Computed values

PbSe [Cmcm] | rev-vdW-DF2 | heat of formation: -0.53 eV/atom [measured: PbSe (Fm-3m): formation enthalpy = -102.9 kJ/mol (298 K)]
Ga$_{8}$TeSe$_{4}$S$_{3}$ [P3m1], at 4 GPa | HSE06+D3 | change in cell volume: -10.41 %
Ca2GeO4 [Ama2], on the lattice of Sr2GeO4 | SCAN | computed band gap: 3.48 eV
CaAu4P2 [R-3m] | PET-MAD-S 1.6 (machine-learned potential) | elastic stiffness c44: 15.32 GPa | isotropic Poisson ratio (VRH): 0.391 | longitudinal wave velocity of the polycrystalline aggregate: 3.137 km/s | transverse sound velocity v$_{t}$ of the polycrystalline aggregate: 1.326 km/s | Debye temperature Θ$_{D}$ from the average sound velocity: 167.1 K
Ba$_{2}$UCuO$_{6}$ [Fm$\bar{3}$m] | r²SCAN | average volume per atom: 14.7 Å³/atom
Co$_{2}$Ir$_{3}$Al$_{4}$ [Pmmm], spins 120° spiral | AM05 | net magnetization: 0.00 μB per atom
ordered Si$_{0.5}$Sn$_{0.5}$ [I$\bar{4}$], -1.6% biaxial strain in the (001) plane | r²SCAN | computed min. direct gap: 1.105 eV
CoAsS [P2/m] | WC (remark: doubtful: it includes the strain energy of another functional's geometry) | energy relative to the Pca21 phase: 118.0 meV/atom
AlAsSSe$_{3}$ [P1] | MACE-MPA-0+D3(BJ) (machine-learned potential) | bulk modulus B: 23 GPa
Ba$_{2}$Fe$_{2}$O$_{5}$ [P4/mmm], spins up-up-down-down | GGA-PBEsol | mean nearest-neighbour (NN) spacing: 2.105 Å
Ga$_{3}$PAsSb [P3m1], +2% uniaxial strain along [0001] | PET-MAD-S 1.6 (machine-learned potential) | energy difference ΔE with respect to the unstrained lattice: 3.357 meV/atom | uniaxial stress (tension positive): 2.294 GPa
Ag$_{2}$HgSiS$_{3}$Te [Cm], -2% biaxial strain in the (010) plane | rMS-RPBEl | computed min. direct gap: 0.701 eV
GdNiBi$_{2}$ [P4/nmm] | PET-OMat-S (machine-learned potential) (remark: without LO-TO splitting) | highest Γ-point phonon frequency: 151 cm^-1
Co7Ni3 [C2/m] | SevenNet-l3i5 (machine-learned potential) | shear modulus (VRH average): 91.30 GPa | VRH-averaged elastic modulus E: 234.9 GPa | isotropic Poisson ratio (VRH): 0.287 | longitudinal wave velocity of the polycrystalline aggregate: 5.810 km/s | transverse sound velocity v$_{t}$ of the polycrystalline aggregate: 3.177 km/s | Debye temperature Θ$_{D}$ from the average sound velocity: 477.1 K
Co5Cu4Ge2Sb [P3m1] | PET-OMat-S (machine-learned potential) | average volume per atom: 12.5 Å³/atom
Y$_{3}$ZnGa$_{2}$ [I4/mmm] | HSE | density of states within about 0.4 eV of the Fermi energy: 0.414 states/eV per atom
GeH$_{3}$BCl$_{5}$NSi [P2$_{1}$/m], at 1 GPa | r2SCAN+D3(BJ) | hole eff. mass (directional harmonic avg.): 2.260 m0
V$_{2}$Sn$_{2}$S$_{3}$Se$_{5}$ [P3m1], spins ferromagnetic | rev-vdW-DF2 | density of states within about 0.4 eV of the Fermi energy: 0.494 states/eV per atom | degree of spin polarisation around E$_{F}$: 67.22 % | highest spin magnetic moment among all atomic sites: 1.272 μ_B
Rb$_{2}$PbCl$_{4}$ [C2/m] | r²SCAN | ⟨d⟩ from the Pb site to its 6 NNs: 2.901 Å
CuGaSi$_{2}$O$_{6}$ [R3], at 20 GPa | TASK | computed band gap: 2.17 eV
HfSnS$_{2}$Te$_{2}$ [P$\bar{3}$m1] | rev-vdW-DF2 | heat of formation: -0.65 eV/atom
CO$_{2}$-III [Cmce] | PBEsol+D3 | average volume per atom: 13.1 Å³/atom [measured: CO2 (Pa-3): volume = 14.82 Å³/atom (150 K, diffraction)]
FePt4Pd3 [I4/mmm] | GGA-PBEsol | density of states within about 0.2 eV of the Fermi energy: 1.169 states/eV per atom | degree of spin polarisation around E$_{F}$: -10.03 % | highest spin magnetic moment among all atomic sites: 3.210 μ_B | MAE per atom (> 0 for easy axis): 0.833 meV/atom | E$_{MCA}$/V (easy axis positive): 9.221 MJ/m³ | orbital moment of the most magnetic element: 0.074 μ_B
Ba$_{3}$Sc$_{2}$Cr$_{2}$As$_{2}$O$_{5}$ [I4/mmm] | PBEsol+DMFT | computed band gap: 0.00 eV